| Formula | Space group | Case | Method | Remark | Computed energy gap [eV] | measured |
|---|---|---|---|---|---|---|
| wolframite indium tantalate | - | start: r²SCAN | GW (G0W0@r2SCAN) | - | 5.66 | - |
| Pt$_2$SBr$_2$ | #119 | - | HSE06+D3 | - | 0.00 | - |
| Ni$_3$Bi$_2$S$_2$ | #15 | - | r²SCAN | - | 0.00 | Ni3Bi2S2 (C2/m): band gap = 0 eV (a metal, no gap) |
| TbAuSn | #186 | - | r²SCAN | 4f levels left out | 0.00 | - |
| Sr$_2$BN$_2$(N$_3$) | #187 | start: HSE06 | GW (G0W0@HSE06) | - | 4.52 | - |
| Bi$_3$O$_4$Cl | #123 | - | HSE06 | - | 1.89 | Bi3O4Cl (C2/c): optical gap = 2.79 eV (at an unstated temperature, on a powder) |
| TlCaI3 | Cmcm | start: r²SCAN | GW (G0W0@r2SCAN) | - | 5.12 | - |
| VReO$_4$ | #109 | - | r2SCAN+U | - | 0.00 | - |